DFT results

formula & space group & case & method & remark & result & experiment \\
\hline
Fe$_{3}$CoPt$_{3}$Ni$_{5}$ & Pmm2 & -0.75% biaxial strain in the (001) plane & PBE & - & magnetic moment per atom 1.3 Bohr magnetons per atom & - \\
ordered Mg$_{0.5}$Zn$_{0.5}$Al$_{2}$O$_{4}$ & F$\bar{4}$3m & +0.75% biaxial strain in the (111) plane & PBEsol & - & electron effective mass 0.35 mₑ & - \\
CrTaN$_{2}$ & Cm & - & PBEsol & not the ground state & mean Ta-site bond distance (CN = 5) 2.070 Å & - \\
CaMg$_{2}$Bi$_{2}$ & P$\bar{3}$m1 & +3% uniaxial strain along [0001] & PET-MAD-S 1.6 (machine-learned potential) & without LO-TO splitting & top zone-centre optical mode 223 cm^-1 & - \\
ordered Sc$_{0.5}$Ga$_{0.5}$N & P3m1 & +5.4% shear strain between [11-20] and [0001] & r2SCAN & - & electron effective mass 0.27 mₑ & - \\
InGa$_{2}$BN$_{4}$ & P3m1 & at 4 GPa & r2SCAN & - & cell length a 3.112 Å; c 10.32 Å; mass density 6.165 g/cm^3; avg. NN distance r$_{NN}$ 1.812 Å; smallest first-neighbour distance of indium 2.046 Å; distance from In to its farthest first-shell neighbor 2.115 Å & - \\
rocksalt ScN & Fm$\bar{3}$m & on the lattice of HfN & PET-OMat-S (machine-learned potential) & - & longitudinal wave speed c$_{L}$ in a polycrystal 9.577 km s⁻¹; v$_{t}$ (polycrystal) 5.939 km s⁻¹; Θ$_{D}$ (elastic) 860.0 K & unstrained ScN (Fm-3m): Debye temperature = 721 K \\
BaMnSb$_{2}$ & I4/mmm & at 2 GPa & PBEsol & - & cell volume per atom 28 Å³ per atom & BaMnSb2 (I4/mmm) at ambient pressure: volume = 31.22 Å³/atom (diffraction) \\
Co$_{4}$GaGe$_{3}$ & Pmc2$_{1}$ & - & PET-OMat-S (machine-learned potential) & without LO-TO splitting & top zone-centre optical mode 326 cm^-1 & - \\
InBGaAl$_{2}$As$_{5}$ & R3m & - & PBEsol & - & cell length a 3.940 Å; c 48.99 Å; mass density 4.718 g/cm^3; avg. NN distance r$_{NN}$ 2.363 Å & - \\
KLi$_{2}$CuO$_{2}$ & I4mm & - & MS2 & doubtful & hole effective mass (harmonic mean over directions) 2.314 mₑ & - \\
ScNbAs$_{2}$Cl$_{2}$ & P$\bar{6}$m2 & - & LDA & - & calculated electronic band gap 0.0 eV & - \\
W2PtNi & Pmmm & +1.5% biaxial strain in the (001) plane & EAM (force field) & - & wavenumber of the lowest-lying optical phonon at the Brillouin zone centre (negative if imaginary) 22.58 cm^-1 & - \\
ErMn$_{6}$Ge$_{6}$ & P6/mmm & - & PBE & - & E$_{form}$ -0.3 eV per atom & - \\
beta-CoAl & - & - & AM05 & - & E$_{form}$ -0.6 eV per atom & formation enthalpy = -108 kJ/mol (give or take 0.03, by calorimetry, though another measurement gave -0.694 eV) \\
AgBiSe$_{2}$ & I4$_{1}$/amd & - & revPBE+D3(BJ) & - & energy relative to the P4/mmm phase -54.36 meV atom⁻¹ & - \\
ordered In$_{0.5}$Al$_{0.5}$Sb & P$\bar{4}$m2 & +2.4% uniaxial strain along [001] & PBE & - & cell volume per atom 34 Å³ per atom & - \\
B2 NiAl & - & +2% uniaxial strain along [110], other dimensions held & WC & - & calculated electronic band gap 0.0 eV & unstrained NiAl (CsCl structure, Pm-3m): band gap = 0 eV (metallic, no gap) \\
K$_{2}$Na$_{3}$Ag$_{3}$Se$_{4}$ & Cm & - & r2SCAN & doubtful: it includes the strain energy of another functional's geometry & E$_{form}$ -0.9 eV per atom & - \\
ordered Mg$_{0.25}$Cd$_{0.25}$Zn$_{0.5}$S & P3m1 & -1% biaxial strain in the (0001) plane & r2SCAN & - & strain-induced change in total energy 1.647 meV atom⁻¹; half-trace of the in-plane stress tensor (compression negative) -1.229 GPa & - \\
Al$_{3}$SbAs$_{2}$ & P3m1 & -4.5% biaxial strain in the (0001) plane & PBE & - & out-of-plane strain ε$_{⊥}$ for the (0001) orientation 2.363 % & - \\
CoPd$_{5}$Br$_{2}$ & - & 2D sheet, on the lattice of CoPd5I2 & r2SCAN & - & density of states N(E) averaged over approximately E$_{F}$ ± 0.2 eV 0.849 states/eV per atom; spin polarisation of the electronic states near the Fermi level -43.23 %; largest on-site spin moment 2.449 μB & - \\
Ti$_{2}$CN & P4/mmm & +2% biaxial strain in the (001) plane & PBEsol & - & electronic density of states at the Fermi level N(E$_{F}$) 0.331 states/eV per atom; mean carrier speed at the Fermi energy 5.865 10⁵ m/s; strain-induced change in total energy 15.14 meV atom⁻¹; half-trace of the in-plane stress tensor (compression negative) 12.06 GPa & - \\
ordered Bi$_{2}$S$_{1.5}$Te$_{1.5}$ & Immm & at 2 GPa & LDA & - & density of states N(E) averaged over approximately E$_{F}$ ± 0.2 eV 0.628 states/eV per atom & - \\
AgIn$_{4}$ & C2/m & on the lattice of CuIn4 & PBEsol & - & avg. NN distance r$_{NN}$ 2.915 Å; mean Ag-site bond distance (CN = 6) 2.855 Å & - \\
Cd$_{4}$SiS$_{6}$ & Cc & - & SevenNet-0 (machine-learned potential) & - & cell volume per atom 24 Å³ per atom & volume = 22.78 Å³/atom (diffraction) \\
Ti3MoN2 & Imm2 & -1% biaxial strain in the (100) plane & MACE-MPA-0 (machine-learned potential) & - & strain-induced change in total energy 2.348 meV atom⁻¹; half-trace of the in-plane stress tensor (compression negative) -3.064 GPa & - \\
TiCoPtAl & Pmmm & -2.4% biaxial strain in the (001) plane & MACE-MPA-0 (machine-learned potential) & - & cell volume per atom 14 Å³ per atom & - \\
SbBN$_{2}$ & P3m1 & - & PET-OMAD-S (machine-learned potential) & - & wavenumber of the lowest-lying optical phonon at the Brillouin zone centre (negative if imaginary) 169.6 cm^-1 & - \\
thiospinel NiCo$_{2}$S$_{4}$ & - & - & r2SCAN & - & density of states N(E) averaged over approximately E$_{F}$ ± 0.4 eV 0.489 states/eV per atom & - \\
GeSi$_{2}$N$_{4}$ & P2$_{1}$/m & -1% biaxial strain in the (001) plane & PBE0@PBE & - & calculated electronic band gap 5.9 eV & - \\
Sr$_{3}$Zr$_{2}$NbO$_{9}$ & P$\bar{3}$m1 & +2.25% uniaxial strain along [11-20] & PBE & - & density of states N(E) averaged over approximately E$_{F}$ ± 0.4 eV 0.203 states/eV per atom; strain-induced change in total energy 3.584 meV atom⁻¹; uniaxial normal stress (compression negative) 4.068 GPa & - \\